First-principles data

- SrMgAl<sub>3</sub> (space group I-4m2, tetragonal): HISS (remark: without LO-TO splitting) highest zone-center phonon 360 cm⁻¹
- rocksalt InAs: HSE06 (remark: without LO-TO splitting) highest zone-center phonon 108 cm⁻¹; vs measured: InAs (F-43m): highest zone-centre phonon 214.8 cm⁻¹